Calculated properties

compound & symmetry & case & theory & work function φ [eV] & expt. \\
\hline
Ti$_{4}$VN$_{4}$ & I4/m & (001)-oriented surface & r2SCAN & 2.99 & - \\
LaMg2Ni9 & R-3m & (11-20) surface & r2SCAN & 3.76 & - \\
ScTaRu2 & Fm-3m & (211) surface & PBEsol & 3.70 & - \\
YFe$_{2}$Al$_{10}$ & Cmcm & (010)-oriented surface & r2SCAN & 4.51 & - \\
Ta$_{4}$N$_{5}$ & I4/m & (100)-oriented surface & PBEsol & 3.83 & - \\
Ac2Ga2Te & R-3m & (01-15) surface & r2SCAN+rVV10 & 3.20 & - \\
MnFeSi2 & P21 & (100) surface & r2SCAN & 4.51 & - \\
Ti$_{2}$NbO$_{6}$ & P4$_{2}$/mnm & (100)-oriented surface & r2SCAN & 4.75 & - \\
1T-NbSe2 & P-3m1 & (0001) surface & r2SCAN+rVV10 & 5.11 & NbSe2 (P63/mmc): work function 5.9 eV \\
BaRhSn$_{4}$ & Pmma & (001)-oriented surface & r2SCAN & 2.52 & - \\
NaIn$_{2}$Ga & Pnma & (010)-oriented surface & r2SCAN+rVV10 & 3.81 & - \\
PdGa$_{2}$ & Fm$\bar{3}$m & (110)-oriented surface & r2SCAN & 4.57 & - \\
Zr$_{4}$AsTe$_{5}$ & C2/m & (001)-oriented surface & r2SCAN & 5.02 & - \\
Zr$_{8}$C$_{2}$N$_{3}$ & C2/m & (110)-oriented surface & r2SCAN & 2.89 & - \\
Sc3Se2S2 & C2/m & (201) surface & r2SCAN & 4.06 & - \\
α′-FeCo & - & (110)-oriented surface & r2SCAN & 4.92 & - \\
Pt3Al & Pm-3m & (111) surface & r2SCAN & 5.09 & - \\
Y$_{5}$Pt$_{2}$O$_{12}$ & C2/m & (10$\bar{1}$)-oriented surface & r2SCAN & 4.05 & - \\
Pd2Si & I4/mmm & (112) surface & r2SCAN & 4.84 & Pd2Si (P-62m): work function 5.1 eV (approximate mid-value of reported values) \\
HfTaRe & Imma & (013)-oriented surface & r2SCAN & 3.99 & - \\
VRh$_{4}$Pt$_{4}$ & I4/mmm & (301)-oriented surface & r2SCAN & 5.22 & - \\
RuSn & P213 & (210) surface & r2SCAN & 4.49 & - \\
PaRhAl$_{5}$ & P4/mmm & (111)-oriented surface & r2SCAN & 3.91 & - \\
Sc2PdAl & P4/mmm & (110) surface & r2SCAN & 3.85 & - \\
VW2Mo2 & C2/m & (20-1) surface & r2SCAN & 4.16 & - \\
ErNiAl4 & Cmcm & (130) surface, no spin & r2SCAN & 4.50 & - \\
MnPd$_{2}$As & Fm$\bar{3}$m & (331)-oriented surface & r2SCAN & 4.67 & - \\
Zr$_{4}$WN$_{4}$ & I4/m & (001)-oriented surface & r2SCAN & 2.92 & - \\
Ru$_{3}$Rh & P6$_{3}$/mmc & (10$\bar{1}$1)-oriented surface & r2SCAN & 4.59 & - \\
Ta$_{2}$Ni$_{9}$Cu & C2/m & (100)-oriented surface, NSP calculation & r2SCAN & 4.84 & - \\
NiRh$_{3}$ & P6$_{3}$/mmc & (10$\bar{1}$0)-oriented surface & r2SCAN & 4.89 & - \\
Hf4MoIr3 & I4/mmm & (114) surface & r2SCAN & 4.37 & - \\